Calculated properties

formula, symmetry, case, observed, functional, remark, result
trigonal ordered InSe₀.₇₅S₀.₂₅, No. 156, under uniaxial strain of -1% in the [1-100] direction, -, DFT (LDA), -, "calculated direct gap E_g,dir 0.226 eV"
Cr2CN, R-3m, spins alternating (0001) planes, -, DFT-PBE, doubtful, density of states within about 0.4 eV of the Fermi energy 0.807 states/eV per atom
AgBiPCl, -, "sheet, +2% biaxial strain in its plane", -, DFT-r2SCAN, -, lowest Γ-point phonon frequency excluding acoustic modes (imaginary reported as negative) 20.76 cm⁻¹
hexagonal Ta₃Co₃Ge₂Si, No. 174, -, -, SevenNet-0 (machine-learned potential), -, C44 60.13 GPa; VRH Poisson's ratio 0.394; longitudinal wave speed c_L in a polycrystal 4.511 km s⁻¹; transverse wave speed c_T in a polycrystalline solid 1.885 km s⁻¹; Debye temperature from elastic constants 263.5 K
monoclinic ordered LaTa₀.₅Nb₀.₅O₄, No. 3, -, -, PBE0, -, calculated energy band gap 5.8 eV
Pb2HgSn2Te5, P4mm, -1% biaxial strain in the (001) plane, -, PET-OMAD-S (machine-learned potential), -, strain energy 1.892 meV atom⁻¹; average of the two in-plane principal stresses (tension taken as positive) -0.965 GPa
trigonal ordered In₀.₅Ga₀.₅As₀.₅Sb₀.₅, No. 156, -, -, PET-OMAD-S (machine-learned potential), -, C44 17.82 GPa; VRH Poisson's ratio 0.307; H_V (empirical estimate) 3.219 GPa; longitudinal wave speed c_L in a polycrystal 3.709 km s⁻¹; transverse wave speed c_T in a polycrystalline solid 1.957 km s⁻¹; Debye temperature from elastic constants 213.4 K
tetragonal ordered Sc₀.₇₅Al₀.₂₅N, No. 123, -, -, DFT-r2SCAN, -, lowest Γ-point phonon frequency excluding acoustic modes (imaginary reported as negative) -87.27 cm⁻¹
zinc-blende ZnS, -, "(110) biaxial strain, ε = -1.5%", unstrained ZnS (F-43m): volume 19.84 Å³/atom (diffraction), PET-OMat-S (machine-learned potential), -, atomic volume 20 A^3/atom
BiSbSeTe₂, -, "ultrathin sheet, under an in-plane biaxial strain of +4%", -, RPBE, doubtful, ionization potential (IP) 5.4 eV
MgZnSnO4, Imma, at 1.5 GPa, -, DFT-PBEsol, -, "calculated direct gap E_g,dir 1.484 eV"
BiInSe₂Te, -, ultrathin sheet, -, revPBE+D3, doubtful, ionization potential (IP) 5.7 eV
rhombohedral InGaO₃, No. 161, -, "InGaO3 (β-Ga2O3 type, C2/m): band gap 3.3 eV (approximate)", PBE0@PBE, -, calculated energy band gap 4.0 eV
In3GaPAs3, Pmm2, -, -, PET-OMAD-S (machine-learned potential), -, atomic volume 26 A^3/atom
Bi-IV, -, -, -, DFT-PBEsol, -, density of states within about 0.2 eV of the Fermi energy 0.551 states/eV per atom
cubic SiPd, No. 216, -, -, PET-OMAD-S (machine-learned potential), -, C11 109.2 GPa; C12 104.8 GPa; C44 -0.37 GPa
BaCoFeAs2, I-4m2, -2% biaxial strain in the (001) plane, -, PBE+SOC, -, density of states within about 0.2 eV of the Fermi energy 0.563 states/eV per atom
trigonal Sn₃CGe₂, No. 156, -, -, DFT (LDA), -, C44 39.13 GPa
Ga2Al3N2As3, Cm, -, -, PET-OMat-S (machine-learned potential), -, E_form -0.4 eV/atom
hexagonal Ni₃Pd, No. 187, -, -, DFT-r2SCAN, -, density of states within about 0.2 eV of the Fermi energy 1.748 states/eV per atom; average electron speed at the Fermi level 2.147 10⁵ m/s; degree of spin polarisation around E_F -82.00 %; maximum local spin moment 0.917 μ_B
hexagonal WRuP₂Cl₂, No. 187, -, -, DFT-PBEsol, -, calculated energy band gap 0.0 eV
CsCl-type CoAl, -, at 10 GPa, -, revTPSS, -, density of states within about 0.2 eV of the Fermi energy 0.338 states/eV per atom
MgSn₃O₄, -, ultrathin sheet, -, LAK, doubtful, E_vac − E_CBM 2.9 eV
YGaO3, R32, -, -, DFT-r2SCAN, -, "calculated direct gap E_g,dir 4.041 eV"